Calculated properties

[rev-vdW-DF2] ThS [Fm-3m]: lattice constant a = 5.699 Å; vs experimental value: a = 5.68 Å (rock-salt)
[vdW-DF3-opt2] cubic Rh2Y [Fd-3m]: lattice constant a = 7.486 Å; vs experimental value: a = 7.488 Å (C15 Cu2Mg type)
[DFT (PBEsol)] monoclinic BaKB5O9 [P2_1/c]: lattice constant a = 6.676 Å, lattice constant b = 14.493 Å, lattice constant c = 8.495 Å, cell angle β = 104.61 degrees
[r2SCAN+D3] hexagonal Cs2W3O12Te [P6_3]: lattice constant a = 7.326 Å, lattice constant c = 12.383 Å; vs experimental value: a = 7.328, c = 12.408 Å (296 K, diffraction)
[rVV10] tetragonal InPS4 [I-4]: lattice constant a = 5.667 Å, lattice constant c = 9.229 Å; vs experimental value: a = 5.59 Å (tetragonal)
[r2SCAN+D3] Sc5Ga3 [P63/mcm]: lattice constant a = 8.036 Å, lattice constant c = 5.891 Å; vs experimental value: a = 8.067, c = 6.036 Å (Si3Mn5 type)
[HSE06 hybrid DFT] monoclinic ZnB12O24H10 [P2_1/c]: lattice constant a = 11.634 Å, lattice constant b = 8.613 Å, lattice constant c = 8.705 Å, cell angle β = 102.17 degrees
[BLYP] alpha-sodium tetraborate [P-1]: lattice constant a = 6.672 Å, lattice constant b = 8.889 Å, lattice constant c = 10.744 Å, cell angle α = 93.56 degrees, cell angle β = 94.03 degrees, cell angle γ = 91.06 degrees